Simulation summary

PBEsol gives BAlNP (P3m1) a D_calc of 3.003 g/cc, an average nearest-neighbor distance ⟨d_NN⟩ of 1.824 angstrom, a cell length a of 3.098 angstrom, a lattice parameter c of 11.02 angstrom and a mean first-shell distance at the B site of 1.822 angstrom.

PBE predicts that V4AlTe8 (F-43m) has a D_calc of 6.213 g/cc, an average nearest-neighbor distance ⟨d_NN⟩ of 2.639 angstrom, a cell length a of 11.02 angstrom and a mean distance between the vanadium site and the 9 closest atoms of 2.918 angstrom.

When Be5Pt (F-43m) is measured, a = 5.971 Å (single crystal, single-crystal X-ray diffraction). PBE predicts that Be5Pt (F-43m) has a D_calc of 7.491 g/cc, an average nearest-neighbor distance ⟨d_NN⟩ of 2.227 angstrom, a cell length a of 5.971 angstrom and a mean distance between the platinum site and the 16 closest atoms of 2.504 angstrom.

PBE predicts that SnBi (I-4m2) has a D_calc of 8.606 g/cc, an average nearest-neighbor distance ⟨d_NN⟩ of 3.208 angstrom, a cell length a of 6.201 angstrom, a lattice parameter c of 3.288 angstrom and a shortest distance between bismuth and a neighbouring atom of 3.208 angstrom.

r2SCAN predicts that Ta3VN4O4 (Cm) has a D_calc of 7.558 g/cc, an average nearest-neighbor distance ⟨d_NN⟩ of 1.887 angstrom, a cell length a of 12.85 angstrom, a cell length b of 3.852 angstrom, a lattice parameter c of 6.669 angstrom and an angle β between the conventional lattice vectors a and c of 108.1 deg.

Measurements on MgLa (Pm-3m) find a = 3.97 Å (CsCl type). PBE gives B2 MgLa (Pm-3m) a D_calc of 4.348 g/cc, an average nearest-neighbor distance ⟨d_NN⟩ of 3.434 angstrom, a cell length a of 3.965 angstrom and a mean distance between the lanthanum site and the 8 closest atoms of 3.434 angstrom.

PBE gives HfWO5 (Pmn21) a D_calc of 7.223 g/cc, an average nearest-neighbor distance ⟨d_NN⟩ of 1.903 angstrom, a cell length a of 3.861 angstrom, a cell length b of 3.947 angstrom, a lattice parameter c of 13.35 angstrom and a mean distance between the hafnium site and the 5 closest atoms of 2.048 angstrom.

LDA predicts that MgPbZn3S5 (R3m) has a D_calc of 4.527 g/cc, an average nearest-neighbor distance ⟨d_NN⟩ of 2.365 angstrom, a cell length a of 3.840 angstrom, a lattice parameter c of 50.66 angstrom and a mean distance between the lead site and the 4 closest atoms of 2.779 angstrom.

PBE gives Sn3GeTe4 (Pm-3m) a D_calc of 6.176 g/cc, an average nearest-neighbor distance ⟨d_NN⟩ of 3.160 angstrom, a cell length a of 6.321 angstrom and a mean distance between the germanium site and the 6 closest atoms of 3.160 angstrom.

PBE gives PbSiCSn (Pmm2) a D_calc of 6.449 g/cc, an average nearest-neighbor distance ⟨d_NN⟩ of 2.219 angstrom, a cell length a of 3.130 angstrom, a cell length b of 3.459 angstrom, a lattice parameter c of 8.703 angstrom and a mean distance between the lead site and the 2 closest atoms of 2.910 angstrom.

PBE gives Mg4ScNbO8 (I-4) a D_calc of 3.126 g/cc, an average nearest-neighbor distance ⟨d_NN⟩ of 1.912 angstrom, a cell length a of 7.345 angstrom, a lattice parameter c of 7.150 angstrom and a mean distance between the scandium site and the 4 closest atoms of 1.982 angstrom.

PBEsol predicts that TiNb2N3 (P-3m1) has a D_calc of 7.555 g/cc, an average nearest-neighbor distance ⟨d_NN⟩ of 2.149 angstrom, a cell length a of 3.034 angstrom, a lattice parameter c of 7.601 angstrom and a mean distance between the titanium site and the 6 closest atoms of 2.110 angstrom.

PBE gives Pb2Zn5S6Se (R3m) a D_calc of 4.971 g/cc, an average nearest-neighbor distance ⟨d_NN⟩ of 2.446 angstrom, a cell length a of 3.932 angstrom, a lattice parameter c of 75.80 angstrom and a mean distance between the lead site and the 4 closest atoms of 2.885 angstrom.

When GeO2 (tetragonal, P42/mnm) is measured, the density is 6.239 g/cm³ (298 K). PBEsol predicts that germanium oxide (GeO2) (I41/amd) has a D_calc of 5.508 g/cc, an average nearest-neighbor distance ⟨d_NN⟩ of 1.878 angstrom, a cell length a of 3.722 angstrom, a lattice parameter c of 9.107 angstrom and a mean distance between the germanium site and the 6 closest atoms of 1.895 angstrom.

PBE gives NbMo (Pm-3m) a D_calc of 9.352 g/cc, an average nearest-neighbor distance ⟨d_NN⟩ of 2.793 angstrom, a cell length a of 3.225 angstrom and a mean distance between the molybdenum site and the 8 closest atoms of 2.793 angstrom.

PBEsol predicts that TiMoN2 (P-3m1) has a D_calc of 7.428 g/cc, an average nearest-neighbor distance ⟨d_NN⟩ of 2.127 angstrom, a cell length a of 2.832 angstrom, a lattice parameter c of 5.528 angstrom and a mean distance between the titanium site and the 6 closest atoms of 2.112 angstrom.

r2SCAN gives AgAsO3 (R3m) a D_calc of 5.353 g/cc, an average nearest-neighbor distance ⟨d_NN⟩ of 1.810 angstrom, a cell length a of 5.683 angstrom and a mean distance between the arsenic site and the 3 closest atoms of 1.652 angstrom.

Measurements on LiAlO2 (phase not stated) find a density of 2.55 g/cm³. PBE predicts that lithium metaaluminate (LiAlO2) (P3m1) has a D_calc of 2.663 g/cc, an average nearest-neighbor distance ⟨d_NN⟩ of 1.783 angstrom, a cell length a of 3.065 angstrom, a lattice parameter c of 5.051 angstrom and a mean distance between the aluminum site and the 4 closest atoms of 1.831 angstrom.

PBE gives KLaNb2O6 (P4/mmm) a D_calc of 5.722 g/cc, an average nearest-neighbor distance ⟨d_NN⟩ of 2.183 angstrom, a cell length a of 4.071 angstrom, a lattice parameter c of 8.052 angstrom and a mean distance between the lanthanum site and the 12 closest atoms of 2.798 angstrom.

PBEsol gives Mo6CoAg (Pm-3) (+0.8% isotropic strain within the (001) plane) a D_calc of 10.29 g/cc, an average nearest-neighbor distance ⟨d_NN⟩ of 2.473 angstrom, a shortest center-to-vertex distance in the Co coordination polyhedron of 2.722 angstrom, a longest Co–X distance (X = first-shell neighbor) of 2.748 angstrom and a strain perpendicular to the (001) plane of -0.480 %.

PBEsol gives VNbN (P3m1) a D_calc of 7.341 g/cc, an average nearest-neighbor distance ⟨d_NN⟩ of 2.045 angstrom, a cell length a of 2.991 angstrom, a lattice parameter c of 4.609 angstrom and a mean distance between the vanadium site and the 3 closest atoms of 1.994 angstrom.

PBEsol gives WCrO6 (P21) a D_calc of 5.318 g/cc, an average nearest-neighbor distance ⟨d_NN⟩ of 1.714 angstrom, a cell length a of 3.921 angstrom, a cell length b of 7.527 angstrom, a lattice parameter c of 7.021 angstrom and an angle β between the conventional lattice vectors a and c of 90.01 deg.

Measurements on Be2V (P63/mmc) find a density of 3.8 g/cm³ and a = 4.385, c = 7.13 Å (C14). PBEsol predicts that C14 Be2V (P63/mmc) has a D_calc of 4.024 g/cc, an average nearest-neighbor distance ⟨d_NN⟩ of 2.254 angstrom, a cell length a of 4.337 angstrom, a lattice parameter c of 6.989 angstrom and a mean distance between the vanadium site and the 16 closest atoms of 2.557 angstrom.

Measurements on unstrained BN (cubic, zincblende, F-43m) find a density of 3.48 g/cm³ (theoretical density). PBE predicts that boron nitride (BN) (F-43m) (uniaxially strained by +1.2% along [110]) has a D_calc of 3.429 g/cc, an average nearest-neighbor distance ⟨d_NN⟩ of 1.569 angstrom, a shortest center-to-vertex distance in the B coordination polyhedron of 1.569 angstrom, a longest B–X distance (X = first-shell neighbor) of 1.581 angstrom and a mean lateral strain ε_lat of -0.127 %.